## Ba3SrPd2O6 (space group C2)
DFT (PBEsol) results
volume: 16 Å³/atom

## Sn2AuSb3 (space group Cm, No. 8), Cm configuration
DFT (PBEsol) results
volume: 33 Å³/atom

## TaYN2O (space group Pmc2_1, No. 26), pressure: 10 GPa
hybrid DFT (HSE06) results
volume: 12 Å³/atom

## CoWSi (space group F-43m, No. 216)
DFT (PBEsol) results
volume: 14 Å³/atom

## AlCsF4 (space group P4/mmm, No. 123)
PET-OMat-S+D3(BJ) (machine-learned potential) results
volume: 15 Å³/atom
experiment: AlCsF4 (P-62m): volume = 16.12 Å³/atom (diffraction)

## Ga5CoLa (space group P4/mmm, No. 123)
MACE-MPA-0 (machine-learned potential) results
volume: 19 Å³/atom

## Ni2Mn3Cr (space group Amm2, No. 38), under biaxial strain of +2.4% in the (001) plane
DFT (PBEsol) results
volume: 11 Å³/atom

## HgLi8 (space group I4/mmm, No. 139)
DFT (r2SCAN) results
volume: 19 Å³/atom

## ZnPb4Se5 (space group R-3m)
GFN1-xTB (tight binding) results
volume: 25 Å³/atom

## SnCr6P (space group Pm-3, No. 200)
MS1 results
volume: 12 Å³/atom

## zinc blende HgTe
MACE-MPA-0 (machine-learned potential) results
volume: 37 Å³/atom
experiment: volume = 33.70 Å³/atom (diffraction)

## BiGaO4 (space group Cmmm, No. 65)
SCAN+rVV10 results
volume: 12 Å³/atom

## C15 Cr2Zr, under biaxial strain of +3% in the (111) plane
PET-OMAD-S (machine-learned potential) results
volume: 15 Å³/atom
experiment: unstrained Cr2Zr (Fd-3m): volume = 15.65 Å³/atom (diffraction)

## Ag3Ti4 (space group I4/mmm, No. 139)
MACE-MPA-0 (machine-learned potential) results
volume: 17 Å³/atom

## CaTiGe2O7 (space group C2), +0.5% biaxial strain in the (001) plane
MACE-MPA-0 (machine-learned potential) results
volume: 13 Å³/atom

## Pb5Be2S5Se2 (space group Cm, No. 8)
SevenNet-l3i5 (machine-learned potential) results
volume: 28 Å³/atom